Computed values

Q: What does DFT-r2SCAN give for KPbLaF6 (Imm2)?
A: The volume is 17.3 Å³/atom.

Q: What does DFT-r2SCAN give for Ba3AlP3 (Cmce, no. 64)?
A: The volume is 30.7 Å³/atom.
Measurements on it find a volume of 30.23 Å³/atom (200 K, diffraction).

Task: estimate the DFT-r2SCAN result for K2Pd3As (R-3m, no. 166).
Answer: volume 19.7 Å³/atom

Q: What does DFT-r2SCAN give for Ac2ZnTiO6 (Fm-3m, no. 225)?
A: The volume is 12.7 Å³/atom.